Calculated properties

lithium-doped CuInSe2 with a dopant concentration of 10^15.7 cm⁻³, grown at 450 °C with anion and copper shares of 1 and 0.8 respectively / VASP (PBEsol with hybrid band edges) / decimal logarithm of the hole number density per cubic centimetre 16.50 / acceptor ionization energy 0.0386 eV / common logarithm of the compensating charge per cubic centimetre 20.01 / supersaturation of the dopant -0.867 eV
Mg3Rh8Tl4Sn3 (I4/mmm, no. 139) / r2SCAN / magnetic moment 0.00 μB/atom
zirconium digermanide (Cmcm, no. 63) / BEEF-vdW / D_calc 7.03 g/cm³ / density of states at the Fermi level 0.25 per eV per atom
Y2ScNi2 (R-3, no. 148) / BEEF-vdW / volume per atom 21.4 A^3/atom
ZnAlF5 (C2/c, no. 15) / r2SCAN / volume per atom 11.3 A^3/atom
Ca2MgSb2 (Pnma) / r2SCAN / D_calc 3.84 g/cm³ / energy above the convex hull of competing phases -12 meV/atom / energy of cohesion 3.26 eV per atom
Pb2Sn(PO4)2 (C2/c, no. 15) / r2SCAN / effective hole mass m_h* along the direction of largest mass 5.43 m₀ / energy separation between the highest and second-highest valence bands at the VBM k-point 0.44 eV / minimum CB to CB+1 separation ΔE_min around the CBM 0.62 eV / minimum VB1–VB2 splitting over states near the VBM 0.01 eV / energy of the lowest opposite-spin conduction state above the conduction band minimum 0.00 eV / energy separation between the VBM and the opposite-spin valence band edge 0.00 eV
Si: the Si(001) surface with 1 Cl, 1 P and 4 H added, structure d32396 / our DFT code (PBEsol) / total energy change from the initial state -1.13 eV
Zr2Rh2Pb (P4/mbm, no. 127), (110) surface / PET-MAD / ΔE_ads of undissociated N2 (relaxed and computed with an ML potential) -1.50 eV
Ga4As (P-3m1), (10-12) surface / r2SCAN / specific surface energy 0.07 J m⁻²
ATO-framework SiO2 at T = 306 K and P = 4 bar, 10% CF4 in N2, evacuated to 0.02 bar / our DFT code (r²SCAN-D4) / working capacity ΔN 0.577 mmol/g
NbC/13 ML AlN/GaN at +0% strain with In in channel monolayer 5 / our DFT code (LDA) (remark: planes in order from the GaN) / sheet electron density 26.7 10¹²/cm² / minimum buckling height of the nitride planes 0.54 Å / 2DEG depth 9.35 Å
strontium chromate (P2_1/m, no. 11), (110) surface / band alignment in G0W0 (on r²SCAN's bands) / G₀W₀ ionisation potential (IP) 8.77 eV / E_vac − E_CBM (G0W0, most stable face) 3.89 eV
K3BiO4 (P2/c, no. 13) / r²SCAN+rVV10 / volume per atom 16.9 A^3/atom; vs observed: K3BiO4 (P-1): volume 18.71 Å³/atom (diffraction)
LaPt3B (P4mm, no. 99) / r2SCAN / heat of formation -0.98 eV per atom
LiAs4O6I (P6/mmm) / r²SCAN+rVV10 / magnetic moment 0.00 μB/atom